Simulation summary

When CaFeSi2O6 hedenbergite is calculated with PBE+D3, the calculated E_g is 0.3 eV. We ran vdW-DF2 on cotunnite (PbCl2) (Pnma) and found that its E_form is -1.5 eV per atom. When it is measured, the formation enthalpy is -359 kJ/mol (orthorhombic). We ran r2SCAN0 on KCu3S2 (C2/m) and found that its calculated E_g is 2.5 eV. Experimentally, it has a band gap of 1.46 eV (powder, UV-vis absorption). When ErBiW2O9 (Pnma) is calculated with optB86b-vdW, the E_form is -2.5 eV per atom.